DFT results

InGaCrAlO6 (space group R3), spins 120° spiral by DFT (PBEsol) → nearest-neighbor distance averaged over all atoms 1.940 Å
In<sub>3</sub>Al<sub>2</sub>P<sub>3</sub>Sb<sub>2</sub> (space group Imm2, No. 44) by DFT (r2SCAN) → enthalpy of formation -0.3 eV per atom
Li<sub>2</sub>MgNi<sub>3</sub>H<sub>9</sub> (space group P-3m1, No. 164), (0001)-plane biaxial strain: -1.5% by PET-OMat-S (machine-learned potential) → strain energy E<sub>s</sub> 1.953 meV/atom, average in-plane stress (σ<sub>xx</sub> + σ<sub>yy</sub>)/2 (tensile > 0) -2.910 GPa
cubic perovskite TlNiF<sub>3</sub>, (110)-plane biaxial strain: +2% by PBEsol+DMFT → largest long-lived d-shell local moment in the paramagnetic state 1.939 μB, largest instantaneous d-shell moment m<sub>inst</sub> 1.955 μB
FeCo<sub>4</sub>Pt (space group F-43m, No. 216) by TM → electronic density of states near the Fermi level (within about 0.2 eV) 1.047 states/eV per atom, degree of spin polarisation around E<sub>F</sub> -75.35 %, largest atomic spin magnetic moment 2.878 μB
C<sub>14</sub>H<sub>8</sub>Te<sub>2</sub> (space group P2<sub>1</sub>/c, No. 14) by DD-r²SCANH → computed lowest direct bandgap 3.604 eV
Ta<sub>7</sub>Si (space group I4/mmm, No. 139) by DFT (PBEsol) → enthalpy of formation -0.1 eV per atom
Mg<sub>2</sub>HfPb (space group P4/mmm, No. 123) by hybrid DFT (HSE06) → wavenumber of the lowest-lying optical phonon at the Brillouin zone centre (negative if imaginary) 93.36 cm⁻¹
Cr<sub>2</sub>AuSe<sub>4</sub> (space group Fd-3m, No. 227), AFM ↑↑↓↓ by DFT (PBEsol) → nearest-neighbor distance averaged over all atoms 2.492 Å
Mo<sub>5</sub>Pt<sub>3</sub>Ni<sub>2</sub> (space group Cm, No. 8), under an applied pressure of 10 GPa by PET-OMat-S (machine-learned potential) → cell volume per atom 14 A^3/atom
L10 iron platinum by revTPSS → electronic density of states near the Fermi level (within about 0.2 eV) 0.618 states/eV per atom, average v<sub>F</sub> 5.297 10⁵ m/s, degree of spin polarisation around E<sub>F</sub> -39.00 %, largest atomic spin magnetic moment 2.919 μB [observed: ordered moment = 2.8 μB (for Fe, by neutron diffraction, on a bulk sample)]
Cs2RbAsF6 (space group Fm-3m), -2.4% biaxial strain in the (110) plane by hybrid DFT (HSE06) → ρ<sub>calc</sub> 4.290 g/cc, nearest-neighbor distance averaged over all atoms 2.347 Å, shortest Rb–X distance (X in the first shell) 2.607 Å, maximum distance from Rb to its first-shell neighbors 2.695 Å, strain perpendicular to the (110) plane 2.432 %
Nb<sub>2</sub>Ru<sub>2</sub>GeSi (space group Pmc2<sub>1</sub>, No. 26) by DFT (PBEsol) → enthalpy of formation -0.6 eV per atom
bismuth telluride (Bi<sub>2</sub>Te<sub>3</sub>) (space group P2<sub>1</sub>/m, No. 11) by PET-OMat-S+D3(BJ) (machine-learned potential) → cell volume per atom 35 A^3/atom [observed: Bi2Te3 (R-3m): volume = 33.95 Å³/atom (diffraction)]
Li<sub>4</sub>NCl (space group R-3m, No. 166), (10-10)-plane biaxial strain: -1.5% by DFT (PBEsol) → unit-cell edge length a 3.618 Å, lattice parameter c 19.33 Å, ρ<sub>calc</sub> 1.776 g/cc, nearest-neighbor distance averaged over all atoms 2.048 Å, shortest Li–X distance (X in the first shell) 1.891 Å, maximum distance from Li to its first-shell neighbors 2.141 Å [observed: unstrained Li4NCl (R-3m): a = 3.662, c = 19.772 Å (powder)]
Hf<sub>4</sub>Ru<sub>3</sub>Co (space group Pmmm, No. 47), (001)-plane biaxial strain: +0.5% by DFT (r2SCAN) → electronic density of states near the Fermi level (within about 0.2 eV) 0.367 states/eV per atom, degree of spin polarisation around E<sub>F</sub> 45.34 %, largest atomic spin magnetic moment 1.551 μB
Mo<sub>4</sub>AlRuN<sub>2</sub> (space group P-6m2, No. 187), ε_[11-20] = -1%, uniaxial by MS1 → electronic density of states near the Fermi level (within about 0.2 eV) 0.603 states/eV per atom
MnCo<sub>4</sub>Ni<sub>4</sub> (space group I4/mmm, No. 139) by PBEsol+DMFT → largest long-lived d-shell local moment in the paramagnetic state 3.175 μB, largest instantaneous d-shell moment m<sub>inst</sub> 3.436 μB
CuIn<sub>2</sub>Bi (space group R3m, No. 160) by OFR2 → electronic density of states near the Fermi level (within about 0.2 eV) 0.446 states/eV per atom, average v<sub>F</sub> 8.805 10⁵ m/s
CaY<sub>2</sub>Au<sub>2</sub>AgIn<sub>3</sub> (space group Imm2, No. 44) by BEEF-vdW (remark: doubtful: it includes the strain energy of another functional's geometry) → enthalpy of formation -0.6 eV per atom
1T-hafnium disulfide (space group P-3m1, No. 164), ε_[0001] = -1%, uniaxial by HSE06+D3 → computed lowest direct bandgap 2.827 eV, harmonic average of the effective mass of holes over crystal directions 0.782 m₀, strain energy E<sub>s</sub> 0.322 meV/atom, applied uniaxial stress (σ > 0 for tension) -0.263 GPa
RbLiPtF<sub>6</sub> (space group P-31c, No. 163) by SCAN+rVV10 (remark: doubtful: it includes the strain energy of another functional's geometry) → enthalpy of formation -2.4 eV per atom
Ag<sub>5</sub>Li<sub>3</sub> (space group P4/mmm, No. 123), (110)-plane biaxial strain: -1% by hybrid DFT (HSE06) → computed band gap 0.0 eV
TaMoS<sub>2</sub>Se<sub>2</sub>, isolated sheet, uniaxial strain of +4% parallel to the shortest primitive vector by MACE-MPA-0 (machine-learned potential) → strain energy E<sub>s</sub> 11.17 meV/atom, in-plane uniaxial stress (+ tensile, − compressive) 2.670 N/m
Co<sub>7</sub>Al (space group Fm-3m, No. 225), (001) in-plane biaxial strain of +1.6%, no out-of-plane cell relaxation by DFT (r2SCAN) → computed band gap 0.0 eV
RaMnSeO<sub>6</sub> (space group P312, No. 149), under an applied pressure of 6 GPa by DFT (PBEsol) → cell volume per atom 13 A^3/atom
Au<sub>8</sub>Ag (space group I4/mmm, No. 139), ε_[110] = -0.5%, uniaxial by HISS → computed band gap 0.0 eV
YScN<sub>2</sub> (space group C2/m, No. 12), uniaxial [010] strain of -4.5%, laterally clamped by MACE-MPA-0 (machine-learned potential) → strain energy E<sub>s</sub> 33.53 meV/atom, applied uniaxial stress (σ > 0 for tension) -18.55 GPa
YbSb2O4I (space group P4/mmm) by DFT (PBEsol) (remark: without LO-TO splitting) → top zone-centre optical mode 502 cm⁻¹
IrCo<sub>5</sub>Pt<sub>2</sub> (space group Amm2, No. 38) by MACE-MPA-0 (machine-learned potential) → enthalpy of formation 0.0 eV per atom
L12 CoPt<sub>3</sub>, uniaxial [110] strain of +1.5%, laterally clamped by DFT (r2SCAN) → net magnetic moment μ 0.8 μ_B/atom [observed: unstrained Co0.25Pt0.75 (Pm-3m): saturation moment per atom = 0.61 μB]
Pb<sub>3</sub>S<sub>2</sub>Te (space group Immm, No. 71) by PET-OMAD-S (machine-learned potential) (remark: without LO-TO splitting) → top zone-centre optical mode 193 cm⁻¹